Task: estimate the SevenNet-0 (machine-learned potential) result for GaAlBSb3 [Cm] (remark: without LO-TO splitting).
Answer: ω_max(Γ) 508 cm-1

Q: What does GFN1-xTB (tight binding) give for ordered AlAs0.8Sb0.2 [I-4] (remark: without LO-TO splitting)?
A: The ω_max(Γ) is 354 cm-1.

Q: What does PET-OMat-S (machine-learned potential) give for Nb11Ta [Cmmm] (remark: without LO-TO splitting)?
A: The ω_max(Γ) is 213 cm-1.

Task: estimate the PET-OMat-S (machine-learned potential) result for B4P3As [P3m1] (remark: without LO-TO splitting).
Answer: ω_max(Γ) 771 cm-1

Task: estimate the PET-OMat-S (machine-learned potential) result for MnCo5 [Cmmm] (remark: without LO-TO splitting).
Answer: ω_max(Γ) 274 cm-1

Q: What does PET-MAD-S 1.6 (machine-learned potential) give for Ti3ZnN2 [P63/mmc] (remark: without LO-TO splitting)?
A: The ω_max(Γ) is 574 cm-1.

Task: estimate the HSE06+D3(BJ) result for C8H8N2O2 [C2/c] (at 4.5 GPa) (remark: without LO-TO splitting).
Answer: ω_max(Γ) 3278 cm-1

Q: What does PBEsol give for CoPt [Pnma] (remark: without LO-TO splitting)?
A: The ω_max(Γ) is 236 cm-1.

Q: What does rev-vdW-DF2 give for BaIn2O4 [I4/mmm] (remark: without LO-TO splitting)?
A: The ω_max(Γ) is 681 cm-1.

Q: What does SevenNet-0 (machine-learned potential) give for Mn2Ni4SiGe [P4/mmm] (remark: without LO-TO splitting)?
A: The ω_max(Γ) is 267 cm-1.

Task: estimate the PET-MAD-S 1.6 (machine-learned potential) result for ordered Y2Sn2.5Ge0.5 [C2/m] (remark: without LO-TO splitting).
Answer: ω_max(Γ) 191 cm-1

Task: estimate the r²SCAN result for Pd2Ga [I4/mcm] (remark: without LO-TO splitting).
Answer: ω_max(Γ) 276 cm-1

Task: estimate the SevenNet-0 (machine-learned potential) result for UIrGa5 [P4/mmm] (+0.5% uniaxial strain parallel to [100]) (remark: without LO-TO splitting).
Answer: ω_max(Γ) 217 cm-1

Task: estimate the PBEsol result for Ta4VFe [C2/m] (remark: without LO-TO splitting).
Answer: ω_max(Γ) 264 cm-1

Task: estimate the r²SCAN result for GaAlPSb [P3m1] (applied [0001]–[11-20] shear of +2.25%) (remark: without LO-TO splitting).
Answer: ω_max(Γ) 423 cm-1

Task: estimate the LDA result for MgPo [F-43m] (remark: without LO-TO splitting).
Answer: ω_max(Γ) 233 cm-1

Task: estimate the MACE-MPA-0 (machine-learned potential) result for HfAuB4 [P6/mmm] (remark: without LO-TO splitting).
Answer: ω_max(Γ) 709 cm-1

Task: estimate the EAM (force field) result for ZrPt4Au4 [I4/mmm] (remark: without LO-TO splitting).
Answer: ω_max(Γ) 160 cm-1

Task: estimate the PET-OMat-S (machine-learned potential) result for Ni3B2 [Immm] (remark: without LO-TO splitting).
Answer: ω_max(Γ) 733 cm-1

Q: What does HSE06 give for HfZrAsP [P-6m2] (remark: without LO-TO splitting)?
A: The ω_max(Γ) is 388 cm-1.

Task: estimate the MACE-MPA-0 (machine-learned potential) result for Sc2Ni9Ga [P4/mmm] (remark: without LO-TO splitting).
Answer: ω_max(Γ) 255 cm-1

Task: estimate the MACE-MPA-0 (machine-learned potential) result for CaZn2O3 [I-4m2] (remark: without LO-TO splitting).
Answer: ω_max(Γ) 469 cm-1

Q: What does rVV10 give for carbon bisulfide (CS2) [Pnma] (remark: without LO-TO splitting)?
A: The ω_max(Γ) is 1499 cm-1.
In experiments on CS2 (Cmce), the highest zone-centre phonon is 1530 cm⁻¹ (ATR infrared).

Q: What does rVV10 give for XeC2O4F2 [C2/m] (at 0.5 GPa) (remark: without LO-TO splitting)?
A: The ω_max(Γ) is 2281 cm-1.